DFT results

When monoclinic Hf1 Nb1 O8 V2 [P2/m] (+3% biaxial strain in the (001) plane) is calculated with DFT (LDA), the atomic volume is 10.9 Å^3/atom.

Experiment gives SiC (51-layer polytype, R3m) a volume of 10.34 Å³/atom (diffraction). When SiC [P3m1] is calculated with GFN1-xTB (tight binding) (remark: doubtful: it relaxed to a cell whose proportions differ from the given one's by over 8%), the atomic volume is 11.9 Å^3/atom.

We ran PET-OMat-S (machine-learned potential) on hexagonal Cu1 Rh1 [P-6m2] and found that its atomic volume is 13.2 Å^3/atom.

When trigonal Co2 Fe3 Mn1 [P-3m1] (+0.5% biaxial strain in the (0001) plane) is calculated with DFT (PBEsol), the atomic volume is 11.0 Å^3/atom.